Calculated properties

| crystal | space group | case | lab value | functional | remark | result |
|---|---|---|---|---|---|---|
| V2Ni2PtPd | Pmm2 | - | - | PBEsol | - | DOS near E_F (about ±0.4 eV) 0.836 states/eV per atom; arithmetic mean of the Voigt and Reuss shear moduli 100.5 GPa; polycrystalline Young's modulus (Hill) 265.0 GPa; max. Γ phonon freq. (computed cell) 274.0 1/cm; alloy formation enthalpy from the Pmm2 parent compounds V2Pt3Pd and V2Ni3Pd -12.04 meV per atom; Voigt-Reuss-Hill Poisson ratio ν_VRH 0.318 |
| Hf2Nb2NiPd | P4mm | - | - | r²SCAN | - | calculated density 11.25 g/cm3; ⟨d_NN⟩ 2.717 Å; mean interatomic distance between palladium and its 14 nearest neighbouring atoms 2.983 Å; mean interatomic distance between nickel and its 14 nearest neighbouring atoms 2.962 Å |
| YMg2Si2 | C2/m | - | - | PBEsol | - | theoretical band gap 0.0 eV |
| LaYC4 | Cmmm | - | - | HSEsol | - | theoretical band gap 0.0 eV |
| Cu2GaBS4 | I-4 | - | - | PBEsol | - | electron effective mass m* 0.27 m_0 |
| HgGaAlS3Se | P1 | biaxial ε_∥ = -2%, (010) plane | - | PBEsol | - | volume per atom 22 Å³/atom |
| Ga2SiSe | I-42d | on the lattice of Ga2SiTe | - | DD-RSH-CAM | - | theoretical direct band gap 1.133 eV |
| LaScF6 | Fm-3m | - | - | PBEsol | - | low-frequency dielectric constant 8 |
| TaNb2Te6H3 | Cm | - | - | r2SCAN+D3(BJ)+SOC | doubtful | orientationally averaged effective hole mass (harmonic average) 1.750 m_0 |
| Sc3AlO | Pm-3m | - | - | MACE-MPA-0 (machine-learned potential) | - | volume per atom 17 Å³/atom |
| CsNaTa2O6 | Fm-3m | - | - | LDA | - | theoretical direct band gap 2.028 eV |
| ordered V2In0.5Ga0.5 | C2/m | - | - | HSE06 | without LO-TO splitting | ω_max(Γ) 321 1/cm |
| AgGaSe2 (silver selenogallate) | P4_2/m | - | AgGaSe2 (I-42d): volume = 24.42 Å³/atom (diffraction) | r2SCAN+D3(BJ)+SOC | - | volume per atom 29 Å³/atom |
| BaAl2O4 (barium aluminum oxide) | Ama2 | biaxial ε_∥ = +2%, (001) plane | unstrained BaAl2O4 (P63): refractive index = 1.683 (at 589 nm) | r²SCAN | - | lowest zone-center optical phonon frequency (negative if imaginary) 39.51 1/cm; average ε_∞ 2.859; static refractive index n(0) averaged over directions 1.691 |
| FeSi-type PdGa | - | - | - | PBEsol | - | electron-phonon coupling parameter 0.238; conduction-electron mean free path at 300 K 12.84 nm |
| NaTbO2 | I4_1/amd | biaxial ε_∥ = +0.5%, (001) plane | - | PBEsol+U | - | largest atomic spin magnetic moment 5.888 μB |
| V3B2 | P4/mbm | - | volume = 10.02 Å³/atom (diffraction) | MS1 | - | volume per atom 10 Å³/atom |
| BaAsF | Cmcm | - | - | HSEsol+SOC | - | lowest zone-center optical phonon frequency (negative if imaginary) 75.17 1/cm |
| CePdP | P6_3/mmc | - | - | PBEsol+SOC | - | net spin moment 0.3 μB/atom |
| Ta4Nb4NiPd3 | I4mm | P = 6 GPa | - | r²SCAN | - | volume per atom 16 Å³/atom |
| YAuTe2 | R-3m | - | - | PBEsol on HSE06 bands+SOC | - | electron mobility (directional average, 300 K) 30.23 cm²/Vs; basal-plane electron mobility at 300 K 24.57 cm²/Vs; electron mobility μ_e in the c direction at 300 K 41.54 cm²/Vs; direction-averaged hole drift mobility at 300 K 196.3 cm²/Vs; μ_h in the basal plane at 300 K 184.4 cm²/Vs; μ_h (∥ c, 300 K) 220.2 cm²/Vs |
| TaRuAs | F-43m | - | - | PBEsol on HSE06 bands+SOC | - | electron mobility (directional average, 300 K) 504.5 cm²/Vs; average electron mobility in the strained plane at 300 K 504.5 cm²/Vs; μ_n (300 K, normal to strain plane) 504.5 cm²/Vs; direction-averaged hole drift mobility at 300 K 154.7 cm²/Vs; μ_p (∥ strained plane, avg., 300 K) 154.7 cm²/Vs; p-type carrier mobility at 300 K, perpendicular to the plane of applied strain 154.7 cm²/Vs |
| InSnF5 | Immm | biaxial ε_∥ = +0.75%, (001) plane | - | PBEsol | without LO-TO splitting | ω_max(Γ) 555 1/cm |
| CaY2Cu2Au | I4mm | - | - | MACE-MPA-0 (machine-learned potential) | - | lowest zone-center optical phonon frequency (negative if imaginary) 31.47 1/cm |